Computed values

formula & space group & case & functional & remark & result & experimental value \\
\hline
ZrTiSi & P4/nmm & 1 + 1 superlattice & DFT-r2SCAN & - & bulk elastic modulus 117 GPa & - \\
Sc$_2$AsBi & R$\bar{3}$m & - & DFT (LDA) & doubtful: it includes the strain energy of another functional's geometry & formation energy from the elements -1.10 eV/atom & - \\
AgAu & P4/nmm & 4 + 4 superlattice & WC & - & average DOS within approximately ±0.4 eV of the Fermi level 0.280 states/eV per atom & - \\
MgSiAsP & I212121 & 1 + 1 superlattice & PET-MAD-S 1.6 (machine-learned potential) & - & Debye characteristic temperature from elastic data 399.6 K & - \\
Ca$_2$Ni$_3$CuSiGe & P3m1 & 2 + 2 superlattice & WC & doubtful: it includes the strain energy of another functional's geometry & formation energy from the elements -0.47 eV/atom & - \\
TiWMoCo & Imm2 & - & DFT-r2SCAN & - & atomic volume 14.8 Å³ per atom & - \\
LaAlTeSe & P1 & 2 + 2 superlattice & DFT-r2SCAN & - & formation energy from the elements -1.38 eV/atom & - \\
FrCsPtH$_2$ & I4mm & 1 + 1 superlattice & PET-MAD-S 1.6+D3(BJ) (machine-learned potential) & - & VRH shear modulus G 3.88 GPa; E$_{VRH}$ 10.74 GPa; highest Γ-point phonon frequency of the simulation cell 2021 cm⁻¹; polycrystalline Poisson's ratio ν (Hill average) 0.385 & - \\
orthorhombic IrSi & - & - & DFT-HSE06 & - & calculated energy gap 0.00 eV & - \\
Ca6Sn2O & P-3m1 & - & DFT-PBEsol & - & unit-cell edge length a 6.871 Å; lattice constant c 5.635 Å; density 3.560 g/cc; nearest-neighbor distance averaged over all atoms 2.610 Å; mean nearest-neighbour distance of Ca 2.377 Å & - \\
K$_2$AgF$_5$ & P4/mmm & - & optPBE-vdW & - & average DOS within approximately ±0.4 eV of the Fermi level 0.430 states/eV per atom & - \\
NpO2F2 & - & sheet, two layers, parallel, O over F & BEEF-vdW & - & valence band maximum below the vacuum level 7.80 eV & - \\
AgCuCoSn & Pmmm & - & DFT-r2SCAN & - & formation energy from the elements 0.28 eV/atom & - \\
FeCo$_4$Pt & Amm2 & - & DFT-r2SCAN & - & net spin moment 1.77 μB/atom & - \\
Th$_2$CuAgAsPO$_2$ & Pmm2 & 1 + 1 superlattice & DFT-r2SCAN & - & atomic volume 17.1 Å³ per atom & - \\
CrIr$_3$ & Pm$\bar{3}$m & - & DFT-PBEsol & - & formation energy from the elements -0.21 eV/atom & - \\
CuAu-ordered CuInS$_2$ & P$\bar{4}$m2 & - & DFT (LDA) & - & bulk elastic modulus 83 GPa & CuInS2 (chalcopyrite, I-42d): bulk modulus 71.1 GPa \\
Ta$_2$NbMo$_3$ & R$\bar{3}$m & - & WC & - & average DOS within approximately ±0.4 eV of the Fermi level 0.810 states/eV per atom & - \\
Cu$_2$As$_2$SeS & P2$_1$/c & 2 + 2 superlattice & DFT (LDA) & - & average DOS within approximately ±0.4 eV of the Fermi level 0.128 states/eV per atom & - \\
NbW$_5$ & C2/m & - & DFT-HSE06 & - & formation energy from the elements -0.05 eV/atom & - \\
chalcopyrite CuAlTe$_2$ & - & - & HSEsol & - & calculated energy gap 2.13 eV & band gap 2.06 eV \\
Sr2La2CoRh & Amm2 & 1 + 1 superlattice & DFT-PBEsol & - & average DOS within approximately ±0.4 eV of the Fermi level 0.949 states/eV per atom & - \\
LaAu$_4$In & F$\bar{4}$3m & - & DFT-PBEsol & - & formation energy from the elements -0.50 eV/atom & - \\
Cu$_2$O$_3$ & Fdd2 & - & mBJ & - & calculated energy gap 0.96 eV & - \\